DFT results

At the evGW0@r2SCAN level, monoclinic F8 Na3 Ta1 (#15) shows a theoretical minimum direct band gap of 10.08 eV.
At the DFT-LDA level, tetragonal Mg1 S5 Sn4 (#87) shows a theoretical minimum direct band gap of 0.792 eV.
According to sX-LDA, orthorhombic Cd3 Hg1 Se2 Te2 (#38) has a theoretical minimum direct band gap of 0.596 eV and a median optical transition energy of 4.335 eV.
At the GGA-PBEsol level, Cs2Na2HfSe4 (C222) (on the lattice of Cs2Na2HfTe4) shows a theoretical minimum direct band gap of 2.504 eV.
At the HSE06 hybrid DFT level, monoclinic As1 Br1 Cl2 Hg3 (#6) shows a theoretical minimum direct band gap of 1.089 eV.
According to HSE06 hybrid DFT, rhombohedral Ba1 O6 Sr1 Zr2 (#160) (at p = 10 GPa) (remark: doubtful: the cell's symmetry or starting geometry may have kept it from a lower structure) has a theoretical minimum direct band gap of 4.948 eV.
At the HSE06+D3 level, rhombohedral C1 S14 (#166) (+3% biaxial (0001) strain at constant perpendicular cell length) shows a theoretical minimum direct band gap of 3.800 eV, a directionally averaged hole effective mass (harmonic mean) of 3.312 m0, an E(ε) − E(0) of 1.368 meV per atom and a mean in-plane stress σ∥ (positive = tensile) of 0.317 GPa.
According to vdW-DF2, hexagonal GaS (at p = 1 GPa) has a theoretical minimum direct band gap of 1.615 eV. Measurements on GaS (P63/mmc) at ambient pressure find a smallest direct gap of 2.92 eV (modulated reflectance at room temperature).
At the HSE12s level, a two-dimensional structure of Mo1 O6 W1 (biaxially strained in plane by +1.6%) shows a theoretical minimum direct band gap of 4.336 eV, a directionally averaged hole effective mass (harmonic mean) of 1.103 m0, an E(ε) − E(0) of 5.182 meV per atom and an average in-plane stress σ2D (+ tensile, − compressive) of 3.150 N/m.
At the mTASK level, orthorhombic C₆H₃I₃ (#19) shows a theoretical minimum direct band gap of 4.282 eV.
At the HSE06 hybrid DFT level, tetragonal C2 Ga4 S1 Se1 (#82) (at the lattice parameters of Al₄C₂SSe) shows a theoretical minimum direct band gap of 2.183 eV and a directionally averaged hole effective mass (harmonic mean) of 0.327 m0.
According to r2SCAN+D3(BJ)-ATM, monoclinic C₈H₄I₂O₂ (#15) (at the lattice parameters of C₈H₄Br₂O₂) has a theoretical minimum direct band gap of 3.612 eV.
According to GW (G0W0 from r2SCAN), rhombohedral As7 Ga6 In1 (#160) (ε_biax = -1.6% in the (0001) plane) has a theoretical minimum direct band gap of 1.182 eV.
According to DFT-LDA, tetragonal Mo1 O3 (#113) has a theoretical minimum direct band gap of 0.998 eV. Measurements on Mo1 O3 (orthorhombic alpha-Mo1 O3, Pnma) find a smallest direct gap of 3.2 eV (nanostructure, diffuse reflectance spectroscopy).
According to DFT-LDA, triclinic C₂₂H₁₂N₂O₂S (#2) (at p = 1 GPa) has a theoretical minimum direct band gap of 0.777 eV.
According to HSE06 hybrid DFT, Ba6ZrO8 (Fm-3m) has a theoretical minimum direct band gap of 4.031 eV.